{"compound": "YInAl2", "space_group": "P4/mmm", "method": "r²SCAN", "volume [Å³/atom]": 20.9}
{"compound": "LiBiCl4", "space_group": "P2/c", "method": "r2SCAN, of the electrons alone, at long wavelengths", "birefringence": 0.131, "refractive index": 1.962}
{"compound": "RaPdCd", "space_group": "P-62m", "method": "GGA-PBE", "density [g/cm³]": 8.36, "cohesive energy [eV/atom]": 2.35, "states at Fermi level [per eV per atom]": 0.39}
{"compound": "KHgF3", "space_group": "Pm-3m", "experimental value": "KHgF3 (Cmmm): volume 17.15 Å³/atom (diffraction)", "method": "r²SCAN", "volume [Å³/atom]": 18.4}